Computed values

PBEsol on HSE06 bands with spin–orbit coupling run on InAlN₂ [R3m, rhombohedral], +3% (0001) biaxial strain finished: spherically averaged electron mobility μn (300 K) = 1423 cm²/Vs, electron mobility μn (avg. in strained plane, T = 300 K) = 1455 cm²/Vs, electron mobility μe normal to the strain plane at 300 K = 1359 cm²/Vs, orientation-averaged mobility of holes at 300 K = 56.13 cm²/Vs, μp (∥ strained plane, avg., 300 K) = 75.80 cm²/Vs, hole mobility μ⊥ at 300 K (perpendicular to the strain plane) = 16.78 cm²/Vs
DFT (PBE) run on wurtzite BN finished: calculated min. direct gap = 8.323 eV; vs expt.: BN (hexagonal (layered), P63/mmc): smallest direct gap = 6.42 eV (film, 300 K, photocurrent excitation spectroscopy)
DFT (PBE) run on hcp Hf finished: lowest ω_opt(Γ) (< 0 if imaginary) = 81.68 cm^-1
DFT (PBEsol) run on antifluorite K2Se [Fm-3m] finished: VRH shear modulus G = 8.80 GPa, polycrystalline Young's modulus (Hill) = 22.71 GPa, stiffness matrix element C11 = 31.38 GPa, stiffness matrix element C12 = 11.39 GPa, stiffness matrix element C44 = 8.08 GPa
r2SCAN meta-GGA run on RbN₃ [P4/mmm, tetragonal], +1.5% (100) biaxial strain finished: calculated electronic band gap = 4.19 eV
r2SCAN meta-GGA run on B3 AlAs finished: CBM effective mass = 0.31 m_e; vs expt.: electron mass = 0.35 m_e (zincblende, 300 K)
DFT (PBEsol) run on B1 CdO finished: V/N = 12.9 Å³/atom; vs expt.: volume = 12.95 Å³/atom (diffraction)
r2SCAN meta-GGA run on CuAu-ordered Ga2PAs [P-4m2], -1% biaxial strain in the (001) plane finished: V/N = 21.4 Å³/atom
DFT (PBE) run on Au [Fm3̄m, cubic], -1% (001) biaxial strain (remark: doubtful) finished: energy relative to the unstrained structure = 0.414 meV per atom
MEAM (force field) run on w-AlN, under an applied pressure of 1.5 GPa finished: V/N = 10.4 Å³/atom; vs expt.: AlN (P63mc) at ambient pressure: volume = 10.43 Å³/atom (diffraction)
DFT (PBEsol) run on diamond-cubic Ge finished: V/N = 22.8 Å³/atom; vs expt.: volume = 22.63 Å³/atom (diffraction)
AM05 run on purple plague (AuAl2) [Fm-3m], +2% biaxial strain in the (001) plane finished: DOS near EF (about ±0.2 eV) = 0.298 states/eV per atom, mean carrier speed at the Fermi energy = 10.71 10⁵ m/s, energy relative to the unstrained structure = 5.809 meV per atom, average of the two in-plane principal stresses (tension taken as positive) = 2.702 GPa
r2SCAN meta-GGA run on RhAgCu₂ [P4/mmm, tetragonal] finished: V/N = 13.4 Å³/atom
DFT (PBE) run on bcc K, under an applied pressure of 6 GPa finished: B0 = 22 GPa; vs expt.: K (cubic, Im-3m) at ambient pressure: bulk modulus = 3.33 GPa (298 K)
PET-OMat-S (machine-learned potential) run on hexagonal NiTe finished: V/N = 18.4 Å³/atom; vs expt.: volume = 18.15 Å³/atom (diffraction)
r2SCAN meta-GGA run on RhNiAl₂ [P4/mmm, tetragonal] finished: Debye temperature (elastic) = 509.1 K
DFT (PBEsol) run on B2 RuGa [Pm-3m], at 1.5 GPa finished: DOS near EF (about ±0.2 eV) = 0.879 states/eV per atom, mean carrier speed at the Fermi energy = 4.859 10⁵ m/s, ħω_p (directional average) = 7.571 eV, ρ0λ averaged over transport directions = 5.685 10⁻¹⁶ Ω m²
GW (G₀W₀@PBEsol) run on ScInN2 [R-3m] finished: calculated min. direct gap = 3.422 eV
PBE+D3(BJ) run on rutile MgF₂ [P4₂/mnm, tetragonal], +2% [001] uniaxial strain finished: calculated min. direct gap = 6.904 eV; vs expt.: unstrained MgF2 (P42/mnm): band gap = 12.2 eV
HSEsol run on CaPbTe2 [P4/mmm] finished: calculated electronic band gap = 1.37 eV
PET-OMAD-S (machine-learned potential) run on Ga₃N₂As [I4̄m2, tetragonal] finished: B0 = 123 GPa
PET-OMAD-S (machine-learned potential) run on AgCuAl₂ [P6̄m2, hexagonal] finished: VRH shear modulus G = 32.67 GPa, polycrystalline Young's modulus (Hill) = 88.79 GPa, stiffness matrix element C11 = 144.7 GPa, stiffness matrix element C12 = 81.60 GPa, stiffness matrix element C13 = 80.08 GPa, stiffness matrix element C33 = 172.6 GPa
DFT (PBEsol) run on Cr3Si-type Mo₃Si finished: V/N = 14.4 Å³/atom; vs expt.: volume = 14.61 Å³/atom (diffraction)
DFT-LDA run on antifluorite Na₂Se finished: CBM effective mass = 0.22 m_e